crystal	space group	case	functional	remark	result	experimental value
Ti4Ge4Sb3Te	#129	-	r2SCAN+rVV10	-	E_form -0.52 eV atom⁻¹	-
LiBiO2(OH)2	#14	-	r2SCAN+rVV10	-	incompressibility 85 GPa	-
Zr2TiSi	P42/n	(130) surface	DFT-r2SCAN	-	γ_surf 1.90 J m⁻²	-
K2Pb2Ti2O7	#147	-	DFT-r2SCAN	-	magnetic moment 0.00 Bohr magnetons per atom	-
Mg12TeS11	#47	-	DFT-r2SCAN	-	atomic volume 18.4 Å³/atom	-
Tm3Bi13O24	#1	-	DFT-HSE06	4f levels left out	calculated VBM–CBM gap 3.46 eV	-
Ca9CdO10	#12	-	DFT-r2SCAN	-	incompressibility 119 GPa	-
Mg8Si7PoF48	#148	-	DFT-r2SCAN	-	E_form -3.51 eV atom⁻¹	-
ZrTa2O7	#8	-	HSEsol	-	calculated VBM–CBM gap 4.45 eV	-
tetragonal PdS	-	-	DFT-HSE06	-	calculated VBM–CBM gap 0.85 eV	band gap = 1.6 eV
Nb6SiSb	Pm-3	interstitial O	DFT-r2SCAN	-	net cell magnetic moment change ΔM for one added O atom 0.00 μB	-
Li5Hf3N6	P31m	-	DFT-r2SCAN	-	calculated density 7.38 g cm⁻³; ΔE vs. competing phases 109 meV/atom; atomisation energy per atom 5.25 eV atom⁻¹; density of states at the Fermi level 0.36 per eV per atom	-
Mo2SiSe2S4	Cmm2	-	r2SCAN+rVV10	-	incompressibility 33 GPa	-
Sr3Al2F12 (100)	#230	-	DFT-r2SCAN	-	γ_surf 0.51 J m⁻²	-
RhCuAl2	#225	-	r2SCAN+rVV10	-	shear modulus G 63 GPa; Young's modulus 169 GPa	-
Ba2Si2Te	#122	-	r2SCAN+rVV10	-	atomic volume 39.1 Å³/atom	-
SrSc2O4	#63	-	DFT-r2SCAN	-	shear modulus G 86 GPa; Young's modulus 217 GPa	-
Li3B2N2 (101)	#71	-	r2SCAN+rVV10	-	γ_surf 0.64 J m⁻²	-
CsCl-type HfCo	-	-	OFR2	-	E_form -0.44 eV atom⁻¹	formation enthalpy = -85.7 kJ/mol, or -0.444 eV per atom (by direct synthesis calorimetry)
K2LiTe	R3m	-	r2SCAN+rVV10	-	atomic volume 43.0 Å³/atom	-
Cd14TiSe16	#113	-	r2SCAN+rVV10	-	atomic volume 28.4 Å³/atom	-
Ti3TaOs5Ge	P21/m	(10-1) surface	DFT-r2SCAN	-	γ_surf 2.72 J m⁻²	-
NaCmGe38Se8S32	#2	-	DFT-r2SCAN	-	E_form -0.23 eV atom⁻¹	-
ordered Mg0.5Zn0.5PSe3	#4	-	r2SCAN+rVV10	-	shear modulus G 18 GPa; Young's modulus 44 GPa	-